First-principles data

Within HSE06+D3(BJ), TiAl2Cl8 (C2/c) (remark: doubtful) is found to have a computed largest gap near E_F of 2.937 eV.
Within HSE12, a neutral Bi vacancy in LiSc2BiO6 (R3) (40-atom cell) is found to have a computed largest gap near E_F of 1.846 eV, a computed energy gap between occupied and unoccupied states of 1.846 eV, a total magnetization of the cell of 5 μB and a largest on-site spin moment of 0.825 μB.
CuInSiTe4 (I-4, #82) was studied in TM, where its computed largest gap near E_F equals 1.243 eV and its computed energy gap between occupied and unoccupied states equals 1.243 eV.
Nitrogen substituting for oxygen (NO) in H3OBr (R3m, #160) (substitution level 1/9) was studied in HSE06+D3(BJ), where its computed largest gap near E_F equals 4.154 eV, its computed energy gap between occupied and unoccupied states equals 1.519 eV and its total magnetization of the cell equals 1 μB.
A neutral vacancy on the hydrogen sublattice (VH) in CaZnAsH (R-3m, #166) (cell size N_atoms = 56) was studied in RS-DDH, where its computed largest gap near E_F equals 0.690 eV, its computed energy gap between occupied and unoccupied states equals 0.690 eV, its total magnetization of the cell equals 1 μB and its largest on-site spin moment equals 0.100 μB.
Ca substituting for Mo in wolframite-type NiMoO4 (P2/c) (25% Ca) was studied in B1WC (remark: not the ground state), where its computed largest gap near E_F equals 1.419 eV, its computed energy gap between occupied and unoccupied states equals 1.419 eV, its total magnetization of the cell equals 4 μB and its largest on-site spin moment equals 0.936 μB. Measurements on undoped NiMoO4 (P2/c) find a band gap of 1.7 eV (polycrystal, 295 K, optical reflectance edge).
Phosphorus substituting for nitrogen (PN) (next to 3 In and 1 Sc) in Sc2In3AlN6 (P31m, #157) (substitution level 1/18) was studied in PBEsol, where its computed largest gap near E_F equals 1.077 eV and its computed energy gap between occupied and unoccupied states equals 1.077 eV.
Mg2ZnO3 (P-3m1) was studied in LAK, where its computed largest gap near E_F equals 4.162 eV and its computed energy gap between occupied and unoccupied states equals 4.162 eV.
Within PBEsol, InAl3As3Sb (R3m, #160) is found to have a computed largest gap near E_F of 0.378 eV and a computed energy gap between occupied and unoccupied states of 0.378 eV.
Cd8Se3Te5 (Cm) was studied in SCAN, where its computed largest gap near E_F equals 0.805 eV and its computed energy gap between occupied and unoccupied states equals 0.805 eV.
A neutral vacancy on the potassium sublattice (VK) (4-fold site) in K3TcC4N4O2 (P-1, #2) (cell size N_atoms = 28) was studied in PBEsol, where its computed largest gap near E_F equals 1.951 eV and its computed energy gap between occupied and unoccupied states equals 0.000 eV.
Within HSE06, Y2ScIn3Se6 (C2/m, #12) is found to have a computed largest gap near E_F of 1.010 eV and a computed energy gap between occupied and unoccupied states of 1.010 eV.
Within HSE06, a neutral Cu interstitial in Cd2ZnTe3 (P1) (36-atom cell) is found to have a computed largest gap near E_F of 1.469 eV and a computed energy gap between occupied and unoccupied states of 0.000 eV.
Within SOGGA, a neutral Zn vacancy (site 2 of 4) in CdZnSSe (R3m) (48-atom cell) (remark: doubtful: the moment doesn't fit the electron count, so bands are partly filled on this k-mesh) is found to have a computed largest gap near E_F of 0.596 eV and a computed energy gap between occupied and unoccupied states of 0.000 eV. In the lab, Cd0.5Zn0.5S0.5Se0.5 (wurtzite, P63mc) shows a band gap of 2.43 eV (film, 300 K, optical transmission).
Within PBE0-1/3, AgCuAl2S4 (I-42m) is found to have a computed largest gap near E_F of 4.033 eV and a computed energy gap between occupied and unoccupied states of 4.033 eV.
Germanium substituting for oxygen (GeO) (4-fold site) in perovskite YTiO3 (substitution level 1/24) was studied in r2SCANh (remark: doubtful), where its computed largest gap near E_F equals 0.925 eV. In experiments on undoped YTiO3 (orthorhombic perovskite, Pnma), the band gap is 1.0 eV (Mott gap).